First-principles data

When InBN2 (P3m1) is calculated with SevenNet-0 (machine-learned potential) (remark: without LO-TO splitting), the highest Γ-point phonon frequency is 1066 1/cm. Experiment gives CdTe (F-43m) at ambient pressure a band gap of 1.56 eV (bulk). We ran HSE06@PBE on zinc-blende CdTe (F-43m) (at 2 GPa) and found that its calculated energy gap is 1.60 eV. When HfZr3O8 (Pmmm) is calculated with DFT (PBEsol), the cell volume per atom is 10.8 A^3/atom. Measurements on HGaO2 (Pnma) find a volume of 8.21 Å³/atom (303 K, diffraction). When HGaO₂ (No. 198) is calculated with DFT (PBEsol), the cell volume per atom is 7.5 A^3/atom. We ran HSE03 on SnSi₅C₆ (No. 156) (biaxial ε∥ = -3.6%, (10-10) plane) and found that its calculated lowest direct bandgap is 3.021 eV. We ran DFT (PBEsol) on an ultrathin sheet of TaWSe₄ (biaxial strain ε∥ = +2.25%) and found that its average nearest-neighbor distance is 2.555 Å, its vertical height h between the lowest and highest atoms is 3.309 Å, its distance from tungsten to the closest atom in its first coordination shell is 2.548 Å and its longest W–neighbour distance in the first coordination sphere is 2.555 Å. We ran DFT (PBEsol) on HfNb₂TiC₄ (No. 12) (biaxial ε∥ = +2.4%, (001) plane) and found that its cell volume per atom is 11.4 A^3/atom. When Si₂As₂O (No. 36) is calculated with DFT (r2SCAN), the calculated energy gap is 1.34 eV.